First-principles data

| Crystal | Symmetry | Case | Theory | Volume [Å^3/atom] | experimental value |
|---|---|---|---|---|---|
| In2AlNAs2 | Imm2 | - | PET-MAD-S 1.6 (machine-learned potential) | 21.3 | - |
| PbAl2HfO6 | I-42m | - | MACE-MPA-0 (machine-learned potential) | 10.7 | - |
| tetragonal LaOCl | - | - | PET-OMat-S+D3(BJ) (machine-learned potential) | 19.2 | volume = 19.47 Å³/atom (293 K, diffraction) |
| Mg2SnSiN4 | C2 | biaxially strained by +2.4% in the (001) plane | r2SCAN | 12.5 | - |
| Nb5Si3 | P63/mcm | at p = 6 GPa | PET-OMAD-S (machine-learned potential) | 15.5 | Nb5Si3 (I4/mcm) at ambient pressure: volume = 16.03 Å³/atom (diffraction) |
| Zr2TiNiSi4 | Pm | biaxially strained by -3% in the (010) plane | PBEsol | 15.1 | - |
| hcp Au | - | - | LAK | 19.3 | volume = 17.77 Å³/atom (diffraction) |
| Pb2SnSe2Te | P3m1 | at p = 1.5 GPa | PET-MAD-S 1.6 (machine-learned potential) | 29.7 | - |